Simulation summary

formula & space group & case & lab value & theory & remark & result \\
\hline
SnGe2 & P-3m1 & - & - & DFT (PBEsol) & - & lowest zone-center optical phonon frequency (negative if imaginary) 39.18 cm^-1 \\
IrB & I4_1md & - & - & DFT (PBEsol) & - & ρλ figure of merit for c-axis transport 12.42 10⁻¹⁶ Ω m² \\
B1 ZnO & - & +1% [001] uniaxial strain, lateral dimensions fixed & - & DFT (LDA) & - & strain energy per atom 0.796 meV per atom; applied uniaxial stress (σ > 0 for tension) 2.676 GPa \\
Cd2B & P-3m1 & with the lattice vectors of Mg2B & - & SevenNet-0 (machine-learned potential) & without LO-TO splitting & maximum zone-center phonon frequency (no LO-TO splitting) 708 cm^-1 \\
Mg2STe & R3m & under +1.5% shear between [1-100] and [0001] & - & DFT (LDA) & - & strain energy per atom 0.205 meV per atom; shear stress σs 0.161 GPa \\
Zn2NH & R-3m & - & - & hybrid DFT (HSE06) & doubtful: it includes the strain energy of another functional's geometry & formation energy 0.34 eV per atom \\
InCdAs2 & P2/m & - & - & PET-OMat-S (machine-learned potential) & - & V/N 25.5 Å3/atom \\
Mg2NiIr & Fm-3m & - & - & DFT (PBEsol) & without LO-TO splitting & maximum zone-center phonon frequency (no LO-TO splitting) 339 cm^-1 \\
Hf3AuAl3Si2 & P-62m & - & - & DFT (r2SCAN) & - & electrical resistivity at 300 K 125.8 uOhm cm \\
InGa5N4As2 & P1 & - & - & DFT (r2SCAN) & - & a 6.030 angstrom; unit-cell edge length b 6.067 angstrom; lattice parameter c 6.072 angstrom; mass density 6.097 g/cm³; average nearest-neighbor distance 2.056 angstrom \\
TlIO3 & R3m & - & - & DFT (PBEsol) & doubtful: two programs disagree under PBEsol & theoretical Eg (direct) 2.294 eV \\
1T-NbTe2 & - & - & NbTe2 (C2/m): volume = 26.20 Å³/atom (diffraction) & BEEF-vdW & - & V/N 28.2 Å3/atom \\
2H delafossite CuAlO2 & - & -1.2% (11-20) biaxial strain & unstrained CuAlO2 (R-3m): electronic permittivity = 5.1 (single crystal, in the basal plane, fit to refractive-index dispersion from interference fringes) & DFT (r2SCAN) & - & lowest zone-center optical phonon frequency (negative if imaginary) 69.89 cm^-1; mean high-frequency relative permittivity 5.265; n∞ (orientational average) 2.295 \\
Mg4LaCd & P4/mmm & - & - & hybrid DFT (HSE06) & - & V/N 25.0 Å3/atom \\
Ni3PtN & Pm-3m & - & - & hybrid DFT (HSE06) & - & formation energy -0.01 eV per atom \\
MoTi2SiC4 & P3m1 & - & - & DFT (PBEsol) & - & C33 288.5 GPa; C44 43.38 GPa; Hill-averaged Poisson ratio 0.371; longitudinal sound velocity vl (polycrystalline) 7.680 km/s; transverse sound velocity vt of the polycrystalline aggregate 3.482 km/s; ΘD (elastic) 508.7 K \\
TiRhAl2 & P-6m2 & with the lattice vectors of TiAgAl2 & - & hybrid DFT (HSE06) & - & theoretical band gap Eg 0.00 eV \\
Cs3RbNa2Sb2 & P3m1 & - & - & DFT (LDA) & doubtful & direction-averaged hole mass mh (harmonic mean) 2.175 m_0 \\
Pb3Si4 & R-3m & - & - & DFT (PBEsol) & - & lowest zone-center optical phonon frequency (negative if imaginary) 20.66 cm^-1 \\
LiScSe2 & P-3m1 & - & - & rSCAN & - & V/N 20.6 Å3/atom \\
Na2SnTeO6 & R-3 & - & - & hybrid DFT (HSE06) & - & lowest zone-center optical phonon frequency (negative if imaginary) 78.86 cm^-1 \\
K2OsO2BrCl3 & Fmm2 & - & - & DFT (PBEsol) & - & V/N 24.2 Å3/atom \\
Cs2Ge2O3 & R-3m & - & - & DFT (PBEsol) & - & average electron effective mass 0.26 m_0 \\
TiPt3In2 & P4/mmm & with the lattice vectors of TiRh3In2 & - & optB86b-vdW & - & electronic DOS in a window of about ±0.2 eV centered on the Fermi energy 0.572 states/eV per atom \\